DFT results

## PbO (P4/nmm, tetragonal)
hybrid DFT (HSE06) results
mean atomic volume: 22.3 Å3/atom
experimental value: volume = 19.64 Å³/atom (diffraction)

## (101̄0) NaSr₅Mn₆O₁₈ surface (P6₃, hexagonal)
DFT (r2SCAN) results
specific surface energy: 0.88 J/m²

## BiInO₃ (Pnma, orthorhombic)
hybrid DFT (HSE06) results
computed bandgap: 3.19 eV

## Ba₄Fe₃Cr(SO₄)₈ (P1, triclinic)
r2SCAN+U results
computed bandgap: 2.34 eV

## Be₂B₂O₅ (Pbcn, orthorhombic)
DFT (r2SCAN) results
formation energy from the elements: -2.68 eV/atom

## LuY4Co4Al3 (Cmcm), (011) surface
DFT (r2SCAN) results
specific surface energy: 1.37 J/m²

## Mg₁₀Sb₂Te₇ (I4̄m2, tetragonal)
hybrid DFT (HSE06) results
computed bandgap: 2.13 eV

## (101̄2) Ba₂RhPd surface (P3̄m1, trigonal)
DFT (r2SCAN) results
work function: 2.54 eV

## MgTi3O6 (R3)
hybrid DFT (HSE06) results
computed bandgap: 0.56 eV

## CaFe2O4-type CaGa₂O₄
hybrid DFT (HSE06) results
computed bandgap: 5.08 eV

## GdBi₁₁Ge₁₂Te₃₆ (P3, trigonal)
r2SCAN+rVV10 results
remark: the magnetic order is undecided
net magnetization: 0.12 Bohr magnetons per atom

## Hf₁₀C₆As₅ (P6̄m2, hexagonal)
DFT (r2SCAN) results
G-modulus: 110 GPa
Young's modulus: 274 GPa

## ordered Cu₂Se₀.₃₇₅S₀.₆₂₅ (P2, monoclinic)
DFT (r2SCAN) results
formation energy from the elements: -0.16 eV/atom

## (0 0 1) Sc₂SiAs surface (I4₁/amd, tetragonal)
DFT (r2SCAN) results
specific surface energy: 0.79 J/m²

## monoclinic Li₂ZrO₃ (C2/c, monoclinic)
DFT (r2SCAN) results
ρ: 4.19 g cm⁻³
energy above the convex hull of competing phases: -18 meV per atom
cohesive energy per atom: 5.85 eV/atom
experimental value: density = 4.15 g/cm³

## NaIrTl₂H₆ (Fm3̄m, cubic)
DFT (r2SCAN) results
ρ: 7.84 g cm⁻³
cohesive energy per atom: 2.72 eV/atom

## (0 1 0) CoAlGeO₅ surface (Cc, monoclinic), non-spin-polarized
DFT (r2SCAN) results
work function: 5.75 eV

## Ba₁₆Hf₈S₃₅ (C2, monoclinic)
r2SCAN+rVV10 results
⟨γ⟩_Wulff: 0.38 J/m²
fraction of the Wulff shape covered by the predominant {hkl} family: 63 %
flatness of the equilibrium crystal shape: 3.1

## Na7Ti12O28 (Pm)
DFT (r2SCAN) results
mean atomic volume: 12.4 Å3/atom

## LiGdHg₁₀Se₄S₈ (P1, triclinic)
r2SCAN+rVV10 results
formation energy from the elements: -0.46 eV/atom

## SrZn2Ga2N4 (P4/m)
DFT (r2SCAN) results
G-modulus: 69 GPa
Young's modulus: 177 GPa

## BeAl₂GeAs₄ (I4̄, tetragonal)
r2SCAN+rVV10 results
ρ: 4.27 g cm⁻³
energy above the convex hull of competing phases: 17 meV per atom
cohesive energy per atom: 3.87 eV/atom

## (0 0 1) Y₂BiSb surface (P4/mmm, tetragonal), sites: 1
RPA, on RPBE's structures results
RPA adsorption energy of H: 0.98 eV
CO adsorption energy (RPA): -0.41 eV
atomic hydrogen adsorption energy minus CO adsorption energy within the random-phase approximation (RPA): 1.39 eV

## Rb15Ag8Tb8CuCl48 (R3m)
r2SCAN+rVV10 results
energy above the convex hull of competing phases: 51 meV per atom

## (1 0 0) RbK₂SeF surface (Pna2₁, orthorhombic)
DFT (r2SCAN) results
specific surface energy: 0.25 J/m²

## Sc₂ZrMoN₄ (P1̄, triclinic)
DFT (r2SCAN) results
formation energy from the elements: -1.72 eV/atom

## LaRuInH₂ (P6₃/mmc, hexagonal)
DFT (r2SCAN) results
formation energy from the elements: -0.48 eV/atom

## BePdCl₆ (P1, triclinic)
hybrid DFT (HSE06) results
computed min. direct gap: 2.25 eV
computed band gap including spin-orbit coupling: 2.21 eV

## Ga₂BAs₃ (P4₂/mnm, tetragonal)
DFT (r2SCAN) results
ρ: 5.09 g cm⁻³
energy above the convex hull of competing phases: 169 meV per atom
cohesive energy per atom: 3.59 eV/atom

## Sr₄TaO₆ (R3̄c, rhombohedral)
DFT (r2SCAN) results
formation energy from the elements: -3.00 eV/atom

## Li₂BaGeS₄ (I4̄2m, tetragonal), P_S
DFT (r2SCAN) results
width of the acceptor-related luminescence band at room temperature: 0.39 eV

## (2 1 0) ordered NiGe₀.₇₅Si₀.₂₅ surface (P2₁/m, monoclinic), non-spin-polarized
DFT (r2SCAN) results
work function: 5.01 eV